Computed values

At the DFT (PBEsol) level, CoRuGeSi [Pmn21] shows a formation enthalpy of -0.42 eV per atom.
At the DFT (r2SCAN) level, B2 TaRu [Pm-3m] shows a formation enthalpy of -0.31 eV per atom.
At the DFT (PBE) level, tetragonal TaZr2HfO8 [P-4m2, tetragonal] (remark: doubtful: it includes the strain energy of another functional's geometry) shows a formation enthalpy of -3.17 eV per atom.
According to PET-MAD-S 1.6 (machine-learned potential), tetragonal ordered GaAs0.25Sb0.75 [P-4m2, tetragonal] has a formation enthalpy of -0.27 eV per atom.
At the DFT (PBEsol) level, rhombohedral CdPb3Te4 [R-3m, rhombohedral] shows a formation enthalpy of -0.34 eV per atom.
At the DFT (PBEsol) level, pyrite-type CdSe2 [Pa-3, cubic] shows a formation enthalpy of -0.32 eV per atom.
According to MACE-MPA-0 (machine-learned potential), tetragonal HfBa2Te4 [I4/mmm, tetragonal] has a formation enthalpy of -1.33 eV per atom.
According to DFT (PBE), hexagonal MnScSi [P-62m, hexagonal] (spins ferromagnetic) has a formation enthalpy of -0.63 eV per atom.
According to r2SCAN+SOC, cubic Cu3Pt [Pm-3m, cubic] has a formation enthalpy of -0.15 eV per atom. In the lab, it shows a formation enthalpy of -43.2 kJ/mol.
According to DFT (PBEsol), monoclinic Al7P6As [Cm, monoclinic] has a formation enthalpy of -0.56 eV per atom.
At the PBE+D3(BJ) level, AlB2As3 [P-6m2] shows a formation enthalpy of 0.28 eV per atom.
According to PBE+D3(BJ), trigonal ReVS3Se [P3m1, trigonal] has a formation enthalpy of -0.64 eV per atom.
According to DFT (PBE), a two-dimensional crystal of BiSb3S6 has a formation enthalpy of -0.26 eV per atom.
According to DFT (PBE), orthorhombic NiPd3Si8 [Pmmm, orthorhombic] has a formation enthalpy of -0.22 eV per atom.
According to SevenNet-0 (machine-learned potential), a two-dimensional crystal of In6TeSSe4 (remark: doubtful: it includes the strain energy of another functional's geometry) has a formation enthalpy of -0.45 eV per atom.
At the DFT (PBE) level, hexagonal Cr3Ta2Si [P63/mmc, hexagonal] shows a formation enthalpy of -0.38 eV per atom.
At the DFT (PBE) level, orthorhombic ZrCaAs2Si2 [Imm2, orthorhombic] shows a formation enthalpy of -0.33 eV per atom.
At the MACE-MPA-0 (machine-learned potential) level, tetragonal Al3CuGd [I4mm, tetragonal] shows a formation enthalpy of -0.46 eV per atom.
According to revPBE, trigonal Al3CuPt [P-3m1, trigonal] (remark: doubtful: it includes the strain energy of another functional's geometry) has a formation enthalpy of -0.59 eV per atom.
At the DFT (PBE) level, tetragonal In2BAlN4 [I-4, tetragonal] shows a formation enthalpy of -0.37 eV per atom.
At the rev-vdW-DF2 level, trigonal Zr4SSe6Te [P3m1, trigonal] shows a formation enthalpy of -1.36 eV per atom.
According to SevenNet-0 (machine-learned potential), monoclinic Al5Co2Ru3 [P2/m, monoclinic] has a formation enthalpy of -0.68 eV per atom.
According to DFT (PBEsol), rhombohedral Sn2ZnCdO6 [R3, rhombohedral] has a formation enthalpy of -1.56 eV per atom.
According to r2SCAN+rVV10, Ge4STe3 [Pm] has a formation enthalpy of -0.07 eV per atom.
According to DFT (PBE), monoclinic Sn3GeSi2N8 [Pm, monoclinic] has a formation enthalpy of -0.11 eV per atom.
At the DFT (r2SCAN) level, monoclinic Ge2CdZnO4 [Cm, monoclinic] (remark: doubtful: it includes the strain energy of another functional's geometry) shows a formation enthalpy of -1.20 eV per atom.
At the TPSS level, orthorhombic Ga4In4As3Sb5 [Pmm2, orthorhombic] (remark: doubtful: it includes the strain energy of another functional's geometry) shows a formation enthalpy of -0.12 eV per atom.
According to DFT (r2SCAN), tetragonal InAu [P4/mmm, tetragonal] has a formation enthalpy of -0.15 eV per atom. In the lab, InAu (phase not stated) shows a formation enthalpy of -10.8 kcal/mol (298.15 K).
According to DFT (PBE), cubic TiZrBa2O6 [Fm-3m, cubic] has a formation enthalpy of -3.18 eV per atom.
At the MACE-MPA-0+D3(BJ) (machine-learned potential) level, orthorhombic TaBiBa2O6 [Amm2, orthorhombic] (started as Amm2) shows a formation enthalpy of -2.68 eV per atom.
At the DFT-LDA level, rhombohedral NbTiN2 [R-3m, rhombohedral] (remark: doubtful: it includes the strain energy of another functional's geometry) shows a formation enthalpy of -1.80 eV per atom.
At the DFT-LDA level, rhombohedral PbSb2Te4 [R-3m, rhombohedral] shows a formation enthalpy of -0.20 eV per atom.